DFT results

FeNaRb2Br6 (Immm), spin-parallel state by optPBE-vdW -> theoretical band gap 0.32 eV
AlZn4Pd5 (P4/mmm) by HSE12+SOC -> theoretical band gap 0.00 eV
AlIrNbLi (F-43m) by WC (remark: doubtful: the gap is so narrow that the bands may be crossed or inverted) -> theoretical band gap 0.05 eV
SiO2 (silicon dioxide) (P2_1), strained +1.5% in shear between [100] and [010] by DFT-LDA -> theoretical band gap 5.84 eV; vs experimental value: unstrained SiO2 (hexagonal, P3121): band gap 8.9 eV (direct)
tetradymite-type Sb2SeTe2 by r2SCAN+D3(BJ) -> theoretical band gap 0.15 eV; vs experimental value: band gap 0.34 eV (296 K, optical transmission)
PbCO3 (Pmmn) by HSE06 hybrid DFT -> theoretical band gap 4.84 eV; vs experimental value: PbCO3 (Pnma): band gap 4.4 eV
CdPb4S3Se2 (I4/mmm), -1.2% uniaxial deformation along [001] by DFT (PBEsol) -> theoretical band gap 0.16 eV
C4H4N8O2 (P21/c), at 4.5 GPa by HSE06+D3(BJ) -> theoretical band gap 3.26 eV
B20 manganese silicide, -0.5% (110) biaxial strain by r2SCAN meta-GGA -> theoretical band gap 0.00 eV; vs experimental value: unstrained MnSi (P213): band gap 0 eV (a metal, no gap)
Sn4Ag2Au (C2/m) by HSE12s -> theoretical band gap 0.00 eV
Ir2Ta (P6_422) by LAK -> theoretical band gap 0.00 eV
Ta2WTe3S3 (Cm) by r2SCAN+D3(BJ) -> theoretical band gap 0.00 eV
scheelite-type barium tungsten oxide (I4_1/a), -2.4% uniaxial deformation along [001] by evGW0@r2SCAN -> theoretical band gap 7.53 eV
chalcopyrite CuAlS2 (I-42d), +2% biaxial strain in the (110) plane by DFT (PBEsol) -> theoretical band gap 1.62 eV; vs experimental value: unstrained CuAlS2 (I-42d): band gap 3.5 eV (optical absorption and thermoreflectance)
CdZnSeTe (Cc) by r2SCAN0 -> theoretical band gap 2.71 eV
cubic K2TeBr6 (Fm-3m) by GW (G0W0@r2SCAN) -> theoretical band gap 3.48 eV; vs experimental value: K2TeBr6 (P21/c): optical gap 2.17 eV (optical)